potassium dichloroiodate in C2/c, no. 15 by DFT-PBEsol → volume 37.4 Å³/atom [observed: KICl2 (P21/c): volume 33.47 Å³/atom (diffraction)]
HfSe5 in Cmcm, no. 63 by PET-OMAD-S+D3(BJ) (machine-learned potential) → volume 23.3 Å³/atom
Ti4ZnC2P in P-6m2, no. 187 by hybrid DFT (HSE06) → volume 13.1 Å³/atom
Hf2ZrCuN in P4/mmm, no. 123 by r2SCAN-L → volume 16.7 Å³/atom
Li2In2SeS3 in C2 by DFT (r2SCAN) → volume 23.7 Å³/atom
Sc3Se2S2 in C2/m, +1% biaxial strain in the (001) plane by MACE-MPA-0 (machine-learned potential) → volume 21.7 Å³/atom
PtZn3 in P6_3/mmc, no. 194 by optB86b-vdW → volume 14.2 Å³/atom
Na5Sn2 in R-3m, no. 166 by DFT (LDA) → volume 25.5 Å³/atom